| Compound | Symmetry | System | Functional | Result | lab value |
|---|---|---|---|---|---|
| orthorhombic Tl2Cu2SnS4 | Ibam, orthorhombic | - | r²SCAN, corrected for spin-orbit coupling | formation energy from the elements -0.38 eV/atom | - |
| InI | Cmcm | on the r2SCAN+rVV10 structure | G₀W₀@r²SCAN, plus r²SCAN's shift by spin-orbit coupling | computed band gap 1.87 eV | - |
| B2 RuGa | Pm-3m | - | PBE | lattice parameter along the a axis 3.028 Å | a = 3.01 Å (CsCl type) |
| hexagonal Bi3(TeO6)(BO3) | P63, hexagonal | - | SCAN | lattice parameter along the a axis 8.781 Å; c 5.843 Å | a = 8.751, c = 5.898 Å (293 K, diffraction) |
| tetragonal RuIn3 | P42/mnm, tetragonal | on the r2SCAN structure | DD-r²SCANH with spin-orbit coupling | computed direct band gap 0.98 eV | - |
| hexagonal titanium diboride | - | - | revPBE+D3 | V/N 8.1 A^3/atom | volume 8.59 Å³/atom (diffraction) |
| chalcopyrite ZnSnP2 | I-42d | - | PBEsol | bulk elastic modulus 73 GPa | bulk modulus 69.4 GPa (chalcopyrite, 298 K) |
| orthorhombic GdPd | Cmcm, orthorhombic | - | revPBE+D3 | formation energy from the elements -0.81 eV/atom | formation enthalpy -165 kJ/mol (by direct synthesis calorimetry) |
| rock-salt EuSe | Fm-3m | - | r²SCAN+rVV10 | cohesive energy per atom 4.90 eV/atom | cohesive energy 861.8 kJ/mol (atomisation enthalpy at 298.15 K, weighted average of three measurements, Knudsen effusion mass spectrometry) |
| orthorhombic Ba3Er2P4S16 | Pbcn, orthorhombic | - | rev-vdW-DF2 | formation energy from the elements -1.25 eV/atom | - |
| Cu12Sb4S13 | I-43m | - | r²SCAN, corrected for spin-orbit coupling | formation energy from the elements -0.31 eV/atom | formation enthalpy -929 kJ/mol (at 298 K, by electromotive force measurements) |
| orthorhombic palladium(II) iodate | Pbca, orthorhombic | - | revPBE+D3 | formation energy from the elements -0.20 eV/atom | - |
| orthorhombic tetraindium triselenide | Pnnm, orthorhombic | - | BEEF-vdW | formation energy from the elements -0.45 eV/atom | - |
| α-TiAu | - | - | r2SCAN | V/N 16.8 A^3/atom | TiAu (Pm-3m): volume 17.23 Å³/atom (diffraction) |
| tetragonal LaNiO2 | P4/mmm, tetragonal | - | PBE | elastic stiffness constant C33 239 GPa; elastic stiffness constant C44 39.1 GPa; elastic stiffness constant C66 77.3 GPa | - |
| Mn3Ta2O8 | I41/a | - | r²SCAN+rVV10 | computed direct band gap 2.26 eV | - |